Formula  Space group  Case  Theory  Remark  Result  experimental value
CrV2MoN4  P-3m1  P-3m1 order with 9% unlike pairs  DFT (r2SCAN)  -  volume 8.8 Å³/atom  -
C19H15NO6S4  P-1, no. 2  at 0.5 GPa  rVV10  -  change in volume -3.554 %  -
Mg2GeO4  C2/m, no. 12  -  TPSS  doubtful  hole mass (harmonic mean over directions) 3.447 m_e  -
BaAgPO4  P-42c, no. 112  -  DFT (r2SCAN)  -  volume 19.6 Å³/atom  -
AlB2-type PuB2  P6/mmm  +2% uniaxial strain along [0001]  DFT (PBEsol)  not the ground state  density of states within about 0.2 eV of the Fermi level 1.785 states/eV per atom; mean Fermi velocity 1.332 10⁵ m/s; spin polarisation near the Fermi level 72.35 %; largest spin moment on one atom 3.662 μB; energy relative to the unstrained cell 4.296 meV/atom; uniaxial stress, positive in tension 5.936 GPa  -
Pd2CrTe4  C2/m, no. 12  spins parallel  DFT (LDA)  -  largest spin moment on one atom 2.204 μB  -
V3MnGa2C2  P-3m1  P-3m1 order with 0% unlike pairs  PET-OMat-S (machine-learned potential)  -  formation energy -0.46 eV/atom  -
C2N4O4S3  C2/c, no. 15  -  r2SCAN+rVV10  -  hole mass (harmonic mean over directions) 3.437 m_e  -
PtCu5Al6  Cmmm, no. 65  -  DFT (r2SCAN)  -  density of states within about 0.4 eV of the Fermi level 0.207 states/eV per atom  -
P2Se3  P-3m1, no. 164  -  MACE-MPA-0+D3(BJ) (machine-learned potential)  -  volume 21.0 Å³/atom  -
Rb3AlF6  I4/m  -  rMS-RPBEl  -  theoretical smallest direct gap 7.336 eV  -
Cd2SeTe  P4/nmm, no. 129  -  DFT (LDA)  -  density of states within about 0.2 eV of the Fermi level 0.367 states/eV per atom  -
BaTiO3  Pm-3m, no. 221  at 12 GPa  DFT (PBEsol)  -  volume 11.8 Å³/atom  BaTiO3 (Pm-3m) at ambient pressure: volume 13.61 Å³/atom (diffraction)
MoCoSi  Pnma, no. 62  -  HSEsol+SOC  -  density of states within about 0.4 eV of the Fermi level 0.511 states/eV per atom  -
CaPdAl2Ge  I4mm, no. 107  -  SevenNet-0 (machine-learned potential)  -  lowest optical phonon at the zone centre (negative if imaginary) 75.21 cm⁻¹  -
PuSi2  I4_1/amd, no. 141  -  hybrid DFT (HSE06)  not the ground state  magnetic moment 1.61 μB/atom  -
CrTa4NbC6  P2/m  -  hybrid DFT (HSE06)  -  density of states within about 0.4 eV of the Fermi level 0.231 states/eV per atom; spin polarisation near the Fermi level -5.11 %; largest spin moment on one atom 2.565 μB  -
Zr4N4BrClI2  Aem2, no. 39  -  SOGGA  -  electron effective mass 0.42 m_e  -
MnAg2Sn  Fm-3m  -  AM05  -  magnetic moment 1.04 μB/atom  -
Cs2Eu2AsSb  P4mm, no. 99  -  DFT (r2SCAN)  -  formation energy -0.99 eV/atom  -
coesite (SiO2)  C2/c  -  hybrid DFT (HSE06)  -  theoretical band gap 7.69 eV  SiO2 (amorphous, fused silica): band gap 8.9 eV
Sc2Y2GaP5  R-3m, no. 166  -  hybrid DFT (HSE06)  doubtful: it includes the strain energy of another functional's geometry  formation energy -1.33 eV/atom  -
BaAuSn3  I4mm  -1% biaxial strain in the (001) plane  DFT (r2SCAN)  -  strain normal to the (001) plane 1.067 %  -
NiAgCu3  Cm  -  MACE-MPA-0 (machine-learned potential)  without LO-TO splitting  highest zone-center phonon 217 cm-1  -
Cu3IrIn8  Pm-3m  at 3 GPa  r2SCAN+SOC  doubtful  density of states within about 0.4 eV of the Fermi level 0.397 states/eV per atom  -
CdPb3S3Se  R3m  -  rMS-RPBEl  -  theoretical smallest direct gap 0.812 eV  -
double perovskite Sr2CuWO6  -  -0.75% biaxial strain in the (100) plane  optB88-vdW  -  density of states within about 0.2 eV of the Fermi level 0.304 states/eV per atom  -
W3Pb  Pm-3n, no. 223  -  DFT (PBEsol)  -  volume 17.1 Å³/atom  -
SrCaSnGeSe4  P-1, no. 2  -  PET-OMAD-S (machine-learned potential)  -  shear modulus (Hill average) 25.63 GPa; Young's modulus (Hill average) 63.09 GPa; highest zone-centre vibration of the computed cell 197.4 cm⁻¹; energy relative to the P2/m order -15.22 meV/atom; Poisson's ratio (Hill average) 0.231; longitudinal speed of sound in a polycrystal 3.829 km/s  -
Al5BNP3As2  Pm, no. 6  +1% biaxial strain in the (100) plane  hybrid DFT (HSE06)  -  lattice constant a 6.403 Å; lattice constant b 3.699 Å; lattice constant c 9.042 Å; density 3.121 g/cm³; mean distance to the nearest neighbour 2.129 Å; shortest distance from N to its first shell of neighbours 1.563 Å  -
CrPt5  Pm, no. 6  +1.2% uniaxial strain along [010]  HSE03  -  volume 15.3 Å³/atom  -
YLuTa2O8  I-4, no. 82  -  hybrid DFT (HSE06)  -  volume 12.1 Å³/atom  -